DFT results

With revPBE+D3(BJ), we obtain for the (0001) face of ilmenite MgSnO$_3$ (d$_{slab}$ = 18.8 Å) (remark: doubtful: it includes the strain energy of another functional's geometry) a surface energy of 1.58 J/m2.
Calculations on a sheet of S5 Se2 Sn4 Te1 with DFT (PBE) yield an energy of mixing from Sn4S5Se3 and Sn4S5Te3 as such sheets of 1.302 meV/atom.
With RPBE, we obtain for wurtzite InN a volume of 16.3 Å³/atom. In experiments on InN (P63mc), the volume is 15.39 Å³/atom (diffraction).
With r2SCAN meta-GGA, we obtain for a neutral vacant nitrogen site (site 2 of 3) in N5 Nb4 Ta1 in P$\bar{6}$m2, No. 187 (40-atom supercell, referenced to the pure elements) a formation energy of 4.85 eV.
With r2SCAN meta-GGA, we obtain for the (111) face of L12 Fe$_3$Ge (d$_{slab}$ = 10.5 Å) (remark: doubtful: it includes the strain energy of another functional's geometry) a surface energy of 1.76 J/m2.
With PBE+D3(BJ), we obtain for the (110) face of Al1 N1 in F$\bar{4}$3m, No. 216 (d$_{slab}$ = 18.5 Å) an electron affinity of 2.71 eV. When Al1 N1 (phase not stated) is measured, the electron affinity is 1.9 eV (clean surface, approximate).
Calculations on Ge2 Se1 Te1 in P2$_1$/m, No. 11 with DFT-LDA yield a shear modulus (Hill average) of 22.47 GPa, a Young's modulus (Hill average) of 56.46 GPa and a Poisson's ratio (Hill average) of 0.256.
With PET-MAD-S 1.6 (machine-learned potential), we obtain for the (001) face of Ge1 Si1 Ti1 in C2/c, No. 15 (d$_{slab}$ = 6.5 Å) a surface energy of 1.70 J/m2.
With DFT-LDA, we obtain for the (100) face of Ag1 Cu1 Sn1 in I4/mmm, No. 139 (d$_{slab}$ = 4.1 Å) (remark: doubtful: it includes the strain energy of another functional's geometry) a surface energy of 1.23 J/m2.
With RPBE, we obtain for a (001) film of PdAl (about 7 Å thick, with Hf for the outermost Al) a work function of 3.08 eV.
With DFT (PBE), we obtain for the (110) face of C2 Hf1 Nb1 in P4/mmm, No. 123 (d$_{slab}$ = 9.1 Å) a mean distance to the nearest neighbour of 2.203 Å, a distance between the film's outermost nuclei of 6.881 Å and a shortest distance between two atoms of 2.067 Å.
Calculations on NbWSi4 in Cmmm with MACE-MPA-0 (machine-learned potential) (remark: without LO-TO splitting) yield a highest zone-center phonon frequency of 402 cm-1.
Calculations on the (110) surface of CoFe in Cmme (9.1 Å film) with PW91 (remark: doubtful: it includes the strain energy of another functional's geometry) yield a surface energy of 2.50 J/m2.
With HSE06@PBE, we obtain for the (100) face of Ga1 In2 P3 in I$\bar{4}$m2, No. 119 (d$_{slab}$ = 6.1 Å) an electron affinity of 4.56 eV.
Calculations on melilite-type Sr$_2$MgSi$_2$O$_7$ with LAK yield a volume of 13.9 Å³/atom. In the lab, Sr2MgSi2O7 (P-421m) shows a volume of 13.81 Å³/atom (293 K, diffraction).
With r²SCAN+D4, we obtain for a sheet of matlockite-type CaHBr (1 monolayer) a computed band gap of 4.79 eV.
With PBE+D3(BJ), we obtain for a substitutional tellurium dopant in t-Se (3.7% Te-doped) a lattice constant a of 4.066 Å, a lattice constant c of 5.159 Å, a mean distance from the doped site to its 2 nearest neighbours of 2.623 Å and a change in volume per atom of 1.464 %.
With EAM (force field), we obtain for the (110) face of Fe1 Ni1 in P4/mmm, No. 123 (d$_{slab}$ = 3.4 Å) a surface energy of 1.70 J/m2.
Calculations on a sheet of Mo1 Te2 in P2$_1$/m, No. 11 (2 monolayers) with PBE+D3(BJ) yield a work function of 4.44 eV. Measurements on Mo1 Te2 (1T' (monoclinic), P21/m) find a work function of 4.5 eV (film, UPS).
Calculations on the (110) surface of half-Heusler YAuSn in F-43m (11.7 Å film) with r2SCAN meta-GGA yield a work function of 3.92 eV.
Calculations on a neutral S vacancy in wurtzite CdS in P63mc (36-atom cell, Cd-rich) with DFT (PBEsol) yield a formation energy of 1.51 eV.
Calculations on Cu substituting for Pt in K2PtC2 in P-3m1 (1 in 6) with r2SCAN meta-GGA yield a lattice constant a of 5.140 Å, a lattice constant c of 5.171 Å, a mean distance from the doped site to its 2 nearest neighbours of 1.887 Å and a change in volume per atom of -0.279 %.
Calculations on the (11$\bar{2}$0) face of C1 Si1 Sn1 in P3m1, No. 156 (d$_{slab}$ = 7.3 Å) with SevenNet-0 (machine-learned potential) yield a surface energy of 1.02 J/m2.
With DFT-LDA, we obtain for the (11-20) surface of CdSiCTe in R3m (3.9 Å film) an ionization energy of 5.62 eV.